We ran PBEsol on BiSnCu in P6_3mc, hexagonal (at a pressure of 1 GPa) (remark: without LO-TO splitting) and found that its highest Γ-point phonon frequency is 177 cm^-1.

We ran revTPSS on Sc3As2S in P-3m1, trigonal and found that its cell volume per atom is 19 Å^3/atom.

When ScInN2 in P3m1 is calculated with PET-OMat-S (machine-learned potential), the C44 is 48.79 GPa, the Hill-averaged Poisson ratio is 0.327, the polycrystalline P-wave velocity is 6.179 km/s, the isotropic aggregate VS is 3.134 km/s and the Debye temperature ΘD from the average sound velocity is 421.5 K.

We ran BLYP on BaNa2SiSe4 in I-42m, tetragonal and found that its mean electronic dielectric constant ε∞ is 4.788, its static refractive index n(0) averaged over directions is 2.188 and its refractive index difference ne − no is 0.054.

We ran PET-OMat-S (machine-learned potential) on Rh2FeZr3 in P4/mmm, tetragonal and found that its minimum optical phonon frequency ω_min at the Γ point (imaginary modes negative) is 62.57 cm^-1.

We ran MS1 on SnS2 in Pnnm, orthorhombic and found that its cell volume per atom is 27 Å^3/atom.

When In6ZrMg in P4/mmm, tetragonal is calculated with PBEsol, the incompressibility is 63 GPa.

When InMg2Rh3 in P4/mmm, tetragonal is calculated with PBEsol, the calculated bandgap is 0.0 eV.

When Al2CuAg in I-4m2, tetragonal (with the lattice vectors of AgCuZn2) is calculated with r²SCAN, the electronic density of states near the Fermi level (within about 0.2 eV) is 0.330 states/eV per atom, the Fermi velocity averaged over the Fermi surface is 9.175 10⁵ m/s, the ħω_p (directional average) is 7.732 eV, the Drude plasma frequency for light polarized in the basal plane is 8.063 eV, the intraband plasma frequency ωp (E ∥ c) is 7.025 eV and the ρ × λ (directional average) is 8.765 10⁻¹⁶ Ω m².

We ran PBEsol on Ir6RuFe in Cmmm, orthorhombic (remark: not the ground state) and found that its mass density is 19.96 g cm⁻³, its nearest-neighbor distance averaged over all atoms is 2.672 angstrom, its a-axis lattice constant is 5.368 angstrom, its b-axis lattice constant is 7.576 angstrom, its cell parameter along the c axis is 5.361 angstrom and its mean separation ⟨d⟩ between ruthenium and its 12 closest neighbors is 2.683 angstrom.

When CaLi2Si in F-43m, cubic is calculated with PBEsol, the isotropic shear modulus μ (Hill approximation) is 17.40 GPa, the Young's modulus (Voigt–Reuss–Hill average) is 45.13 GPa, the C11 is 53.38 GPa, the C12 is 28.81 GPa and the C44 is 21.98 GPa.

We ran r²SCAN on CsCl-type LaIn and found that its mass density is 6.792 g cm⁻³, its nearest-neighbor distance averaged over all atoms is 3.428 angstrom, its a-axis lattice constant is 3.958 angstrom and its ⟨d⟩ from the In site to its 8 NNs is 3.428 angstrom. In the lab, LaIn (Pm-3m) shows a = 3.985 Å (CsCl type, 298 K).

We ran PBEsol on PdZrBa2O6 in Fm-3m, cubic and found that its ΔHf is -2.5 eV per atom.

When MnZr3O in Pm-3m, cubic is calculated with HISS, the minimum optical phonon frequency ω_min at the Γ point (imaginary modes negative) is 165.9 cm^-1.

We ran HSE06 on Ag5Ba in F-43m, cubic and found that its cell volume per atom is 23 Å^3/atom. Experimentally, Ag5Ba (P6/mmm) has a volume of 22.42 Å³/atom (diffraction).

We ran HSE06 on SnIr in Cmcm, orthorhombic and found that its electronic density of states near the Fermi level (within about 0.4 eV) is 0.322 states/eV per atom and its maximum zone-centre vibrational frequency of the computational cell is 205.7 cm^-1.

We ran PBEsol on MoNbSi2 in P3m1, trigonal and found that its incompressibility is 190 GPa.

When NiGa in Cmcm (on the lattice of NbGa) is calculated with PBEsol, the nearest-neighbor distance averaged over all atoms is 2.544 angstrom and the ⟨d⟩ from the Ni site to its 11 NNs is 2.793 angstrom.

When AlGa2Ti in I-4m2, tetragonal is calculated with HSE03+SOC, the calculated bandgap is 0.0 eV.

We ran r²SCAN on Ga3AuCa2 in Cm, monoclinic (uniaxially strained by -0.8% along [001]) and found that its largest Ga–ligand distance in the first coordination shell is 3.322 angstrom and its average Poisson strain is 0.171 %.

When CaGe2O5 in P-1, triclinic ((100)-plane biaxial strain: +2%) is calculated with rigid-ion Morse (force field), the cell volume per atom is 12 Å^3/atom. In experiments on unstrained CaGe2O5 (P-1), the volume is 11.35 Å³/atom (diffraction).

We ran SevenNet-0+D3(BJ) (machine-learned potential) on Bi3GaAl2Rb3H3 in R3, rhombohedral (uniaxially strained by +1% along [1-100]) (remark: without LO-TO splitting) and found that its highest Γ-point phonon frequency is 1581 cm^-1.

When Mg3Hf4Zr2 in P-1 (at 3 GPa) is calculated with r²SCAN, the electronic density of states near the Fermi level (within about 0.2 eV) is 0.491 states/eV per atom.

We ran PBEsol on MgAu2SiTe4 in I-4, tetragonal and found that its cell volume per atom is 30 Å^3/atom.